DFT results

Ti₃Mn₃Sn₂ in P-6m2
functional: PBEsol
remark: doubtful: it includes the strain energy of another functional's geometry
energy of formation: -0.1 eV/atom

BVC₂ in R3m
functional: r2SCAN
remark: doubtful: it includes the strain energy of another functional's geometry
energy of formation: 0.3 eV/atom

RuCu in P-6m2
functional: PBE
remark: doubtful: it includes the strain energy of another functional's geometry
energy of formation: 0.3 eV/atom

CoTi in Pm-3m
functional: AM05
remark: not the ground state
energy of formation: -0.4 eV/atom
experiment: formation enthalpy -82.6 kJ/mol (298 K, direct synthesis calorimetry)

CrNiFe₄O₈ in Imm2
functional: PBE+U
energy of formation: -1.6 eV/atom

SnWS₂Se₂ in P2/m
functional: PBEsol
remark: doubtful: it includes the strain energy of another functional's geometry
energy of formation: -0.4 eV/atom

Bi2RuVO6 in P4/mmm
functional: r2SCAN
remark: doubtful: it includes the strain energy of another functional's geometry
energy of formation: -1.3 eV/atom

Zr3Ag4Ge2 in P-62m
functional: PBE
energy of formation: -0.3 eV/atom

full-Heusler TaFe2Al in Fm-3m
functional: PBE
energy of formation: -0.4 eV/atom

tetradymite-type Sb₂SeTe₂
functional: MACE-MPA-0 (machine-learned potential)
remark: doubtful: it includes the strain energy of another functional's geometry
energy of formation: -0.2 eV/atom

TiNbO₄ in P-42₁m
functional: PW91
remark: doubtful: it includes the strain energy of another functional's geometry
energy of formation: -2.9 eV/atom

InBiGaAlSb4 in Aem2
functional: PET-OMAD-S (machine-learned potential)
energy of formation: 0.0 eV/atom